{"compound": "In3BP4", "space_group": "#25", "method": "HSE06 hybrid DFT", "theoretical minimum vertical band gap [eV]": 1.178, "hole eff. mass (directional harmonic avg.) [mₑ]": 0.200}
{"compound": "TaAu3Se2Te2", "space_group": "#35", "method": "r2SCAN meta-GGA", "hole eff. mass (directional harmonic avg.) [mₑ]": 0.344, "VRH shear modulus G [GPa]": 16.79, "Hill-averaged Young's modulus [GPa]": 42.81, "νH": 0.275, "longitudinal wave velocity of the polycrystalline aggregate [km/s]": 2.545}
{"compound": "Al4PAs2Sb", "space_group": "R3m", "system": "at 6 GPa", "method": "DFT-LDA", "V/N [A^3/atom]": 21.8}
{"compound": "PbGe2Cl6", "space_group": "#12", "method": "HSE06 hybrid DFT", "theoretical electronic band gap [eV]": 3.83}
{"compound": "BaTiP2S8", "space_group": "P-3", "system": "+3% biaxial strain in the (0001) plane", "method": "DFT (PBEsol)", "remark": "without LO-TO splitting", "top zone-centre optical mode [cm-1]": 596}
{"compound": "ZnVSc2N", "space_group": "#123", "method": "PET-OMat-S (machine-learned potential)", "VRH shear modulus G [GPa]": 77.15, "Hill-averaged Young's modulus [GPa]": 190.8, "C11 [GPa]": 226.5, "C12 [GPa]": 31.00, "C13 [GPa]": 78.10, "C33 [GPa]": 277.7}
{"compound": "Mg2CdZnTe4", "space_group": "Cm", "system": "+1.5% uniaxial strain along [010]", "method": "r2SCAN meta-GGA", "remark": "without LO-TO splitting", "top zone-centre optical mode [cm-1]": 263}
{"compound": "SrCa3N4H2", "space_group": "P1", "method": "PET-OMat-S (machine-learned potential)", "VRH shear modulus G [GPa]": 28.00, "Hill-averaged Young's modulus [GPa]": 70.71, "highest Gamma-point phonon wavenumber of the calculated cell [cm-1]": 1253, "mixing energy relative to Sr2N2H and Ca2N2H in the C2/c structure [meV per atom]": 5.635, "νH": 0.263, "longitudinal wave velocity of the polycrystalline aggregate [km/s]": 5.572}
{"compound": "anatase (TiO2)", "method": "DFT (PBEsol)", "lowest q = 0 optical phonon frequency ν_opt (minus sign if imaginary) [cm-1]": 139.6, "average lattice thermal conductivity at room temperature [W/m·K]": 9.788, "300 K lattice thermal conductivity (LTC) transverse to the c axis [W/m·K]": 11.91, "lattice thermal conductivity κL along c at room temperature [W/m·K]": 5.543, "directionally averaged lattice thermal conductivity at room temperature without isotope scattering [W/m·K]": 9.820, "experiment": "TiO2 (I41/amd): thermal conductivity = 13.9 W/(m K) (film, 345 nm, in the basal plane, 295 K, beam-offset time-domain thermoreflectance), thermal conductivity = 4.3 W/(m K) (film, 345 nm, along c, 295 K, time-domain thermoreflectance); TiO2 (anatase, I41/amd): thermal conductivity = 5.7 W/(m K) (300 nm polycrystalline sputtered film, through-thickness, electrical conductivity below 3 S/m, pulsed light heating thermoreflectance)"}
{"compound": "MoFeLaC2", "space_group": "#119", "method": "optB88-vdW", "density of states within about 0.4 eV of the Fermi energy [states/eV per atom]": 0.669}
{"compound": "Pb2SSe", "space_group": "#141", "system": "pressurized to 2 GPa", "method": "DFT (PBEsol)", "V/N [A^3/atom]": 26.2}
{"compound": "Y3ScPt4Sb4", "space_group": "P-43m", "method": "PET-OMAD-S (machine-learned potential)", "VRH shear modulus G [GPa]": 51.36, "Hill-averaged Young's modulus [GPa]": 132.4, "highest Gamma-point phonon wavenumber of the calculated cell [cm-1]": 226.9, "mixing energy relative to YPtSb and ScPtSb in the F-43m structure [meV per atom]": 6.099, "νH": 0.289, "longitudinal wave velocity of the polycrystalline aggregate [km/s]": 4.237}
{"compound": "Rb3OI", "space_group": "#221", "method": "DFT (PBEsol)", "C44 [GPa]": 9.75, "νH": 0.237, "longitudinal wave velocity of the polycrystalline aggregate [km/s]": 2.949, "transverse wave speed cT in a polycrystalline solid [km/s]": 1.732, "Debye temperature from elastic wave velocities [K]": 176.6}
{"compound": "CuAg2SbTe4", "space_group": "#121", "method": "r2SCAN meta-GGA", "unit-cell edge length a [Å]": 6.230, "unit cell dimension c [Å]": 12.91, "ρ [g/cm^3]": 6.042, "mean nearest-neighbour (NN) spacing [Å]": 2.656}
{"compound": "Na2SbInTe4", "space_group": "#10", "method": "r2SCAN meta-GGA", "formation energy per atom [eV/atom]": -0.62}
{"compound": "GaIn2As2Sb", "space_group": "#156", "system": "-0.8% [0001] uniaxial strain", "method": "TM", "V/N [A^3/atom]": 28.2}